Computed values

DFT (LDA) run on PbSnTe3 (space group R3m) (remark: doubtful: it includes the strain energy of another functional's geometry) finished: E_f = -0.17 eV/atom
DFT (r2SCAN) run on WNbZr₂C₄ (space group C2/m), -1.2% axial strain in the [100] direction finished: mean density of states in a window of roughly ±0.2 eV centred on E_F = 0.332 states/eV per atom, energy relative to the unstrained structure = 2.559 meV atom⁻¹, stress along the uniaxial loading direction (positive for tension) = -5.528 GPa
DFT-PBEsol run on SnZnPt₂ (space group F4̄3m), pressure: 12 GPa (remark: without LO-TO splitting) finished: highest-frequency Γ mode without LO–TO splitting = 186 1/cm
DFT-PBEsol run on MgGeSb2 (space group Pna21) finished: volume = 31.2 Å³/atom
DFT-PBEsol run on ZrPd6Ge3Si3 (space group P-6m2) finished: crystal density = 8.519 g/cm^3, mean nearest-neighbour distance = 2.510 angstrom, a = 5.410 angstrom, lattice parameter c = 7.935 angstrom, mean bond length between the Pd site and its 10 nearest neighbours = 2.651 angstrom
DFT-PBEsol run on MnLa₂Ba₂O₆ (space group I4/mmm), -0.5% axial strain in the [110] direction finished: highest spin moment of any atom = 3.463 μ_B, energy relative to the unstrained structure = 0.200 meV atom⁻¹, stress along the uniaxial loading direction (positive for tension) = -0.687 GPa
HSE06@PBE run on Al₈Se₅S₃ (space group P3m1), using the Ga₈Se₅S₃ cell parameters finished: computed band gap = 1.74 eV
DFT (LDA) run on TaVS4 (space group P-6m2) finished: net spin moment = 0.12 μB per atom
DFT (r2SCAN) run on NiRu₂ (space group P4/nmm) finished: mean density of states in a window of roughly ±0.2 eV centred on E_F = 1.237 states/eV per atom
r2SCAN+D3(BJ)-ATM run on VNb₄N₅ (space group I4/mmm), (100) in-plane biaxial strain of +3% finished: computed band gap = 0.00 eV
SevenNet-0 (machine-learned potential) run on Hg3SSeTe (space group P3m1) finished: volume = 31.5 Å³/atom
HSE06@PBE run on Mo₂Se₃Te (space group P3m1), (0001) in-plane biaxial strain of -1.2% finished: computed direct gap E_g,dir = 1.518 eV; vs experiment: Mo2Se3Te (alloy, P63/mmc): optical gap 1.42 eV (1 layer, photoluminescence peak)
DFT (r2SCAN) run on Cd₅ZnTe₆ (space group P31m) finished: computed band gap = 1.25 eV
SevenNet-0 (machine-learned potential) run on HfCrC₂ (space group R3̄m) finished: volume = 10.4 Å³/atom
SevenNet-0 (machine-learned potential) run on Co₆TaTi (space group P4/mmm), -3% axial strain in the [100] direction finished: energy relative to the unstrained structure = 2.707 meV atom⁻¹, stress along the uniaxial loading direction (positive for tension) = -2.283 GPa
hybrid DFT (HSE06) run on Ge₂BiSbTe₅ (space group P1), P1 site ordering, fraction of unlike pairs = 67% (remark: doubtful: the k-points may have missed a band edge, or a crossing of bands) finished: computed band gap = 0.38 eV
PET-OMAD-S+D3(BJ) (machine-learned potential) run on rhombohedral molybdenum(IV) sulfide, +1.6% axial strain in the [112̄0] direction finished: energy relative to the unstrained structure = 2.728 meV atom⁻¹, stress along the uniaxial loading direction (positive for tension) = 3.431 GPa
DFT-PBE run on Sr₃SSe₂ (space group P6̄m2) finished: C13 = 22.69 GPa, C33 = 92.14 GPa, C44 = 25.27 GPa
PBEsol+D3 run on Zn₃BeS₄ (space group P3m1), (112̄0) in-plane biaxial strain of -2% finished: directionally averaged hole effective mass (harmonic mean) = 0.511 m₀
PET-OMAD-S+D3(BJ) (machine-learned potential) run on BaPbSn2O6 (space group Amm2), -0.5% biaxial strain in the (001) plane finished: energy relative to the unstrained structure = 0.638 meV atom⁻¹, average in-plane stress (σ_xx + σ_yy)/2 (tensile > 0) = -1.534 GPa
DFT (LDA) run on GaNO4 (space group I-4) finished: computed direct gap E_g,dir = 5.039 eV
ADP (force field) run on hexagonal close-packed elemental tantalum (remark: doubtful: it relaxed to a cell whose proportions differ from the given one's by over 8%) finished: volume = 18.7 Å³/atom; vs experiment: Ta (P-421m): volume 18.41 Å³/atom (diffraction)
GW (G₀W₀@PBE) run on Mg4CBr4 (space group I4/mmm), at 6 GPa finished: computed direct gap E_g,dir = 1.968 eV
RPBE run on Bi₂MnTe₄, 2D form, under an in-plane biaxial strain of +1% finished: IP = 4.78 eV